Simulation summary

C$_{4}$H$_{10}$F$_{4}$GeS$_{2}$ (space group P2$_{1}$/c), at 3 GPa by r2SCAN+rVV10 -> calculated minimum direct band gap 5.073 eV
YCuO3 (space group R-3c) by r²SCAN -> heat of formation -2.25 eV/atom
TiPd2 (space group I4/mmm), +3% uniaxial strain along [100], other dimensions held by WC -> calculated electronic band gap 0.00 eV
TiNbN$_{2}$ (space group P4/mmm) by GGA-PBEsol -> average volume per atom 9.9 Å3/atom
scandium thiophosphate (space group P$\bar{1}$), -0.75% biaxial strain in the (001) plane by r2SCAN+D3(BJ) -> directionally averaged hole effective mass (harmonic mean) 1.231 m0, E(ε) − E(0) 0.738 meV per atom, average in-plane stress (tensile positive) -0.647 GPa
MnFe$_{3}$Ni$_{8}$ (space group Fmmm) by MEAM (force field) -> lowest q = 0 optical phonon frequency ν$_{opt}$ (minus sign if imaginary) 86.07 cm-1
ordered Cd$_{0.6}$Zn$_{0.4}$Se$_{0.4}$Te$_{0.6}$ (space group R3m), +2.25% shear strain between [1-100] and [0001] by r²SCAN -> calculated electronic band gap 0.80 eV
lithium aluminum disulfide (space group R$\bar{3}$m) by DD-r2SCANH+SOC -> calculated electronic band gap 3.68 eV
SbAlO$_{3}$ (space group Cm), on the lattice of SbGaO3 by r2SCAN+rVV10 -> directionally averaged hole effective mass (harmonic mean) 1.465 m0
tungsten(IV) telluride (space group P6$_{3}$mc) by SCAN (remark: doubtful: it includes the strain energy of another functional's geometry) -> heat of formation 0.18 eV/atom; vs experimental value: WTe2 (Pmn21): formation enthalpy = -38 kJ/mol (single crystal, 298.15 K, fluorine combustion calorimetry)
bismuth monotelluride (space group Fm$\bar{3}$m), +1.5% biaxial strain in the (001) plane by r²SCAN -> average volume per atom 34.7 Å3/atom; vs experimental value: unstrained BiTe (Fm-3m): volume = 33.85 Å³/atom (diffraction)
Ta$_{4}$Fe$_{5}$Ge (space group P4/mmm) by GGA-PBEsol -> reflectivity at 589 nm 57.14 %, refractive index at 589 nm 4.141, imaginary refractive index (589 nm) 3.495, refractive index at 193 nm 1.306, imaginary refractive index (193 nm) 2.919
Ge$_{6}$Si$_{5}$C$_{3}$ (space group Cm), at 2 GPa by GGA-PBEsol -> calculated electronic band gap 0.00 eV
ordered Si$_{0.5}$Sn$_{0.5}$ (space group P4$_{1}$22), +3.6% shear strain between [100] and [001] by PET-OMAD-S (machine-learned potential) -> E(ε) − E(0) 3.629 meV per atom, shear component of the stress tensor 1.192 GPa
ordered Hg$_{0.5}$Zn$_{0.5}$S$_{0.5}$Se$_{0.5}$ (space group Cm) by r²SCAN -> average volume per atom 24.3 Å3/atom
beta-arsenic(III) telluride (space group R$\bar{3}$m), +2.25% biaxial strain in the (0001) plane by HSE12 -> calculated minimum direct band gap 0.364 eV; vs experimental value: unstrained As2Te3 (monoclinic, C2/m): band gap = 1.0 eV (0 K)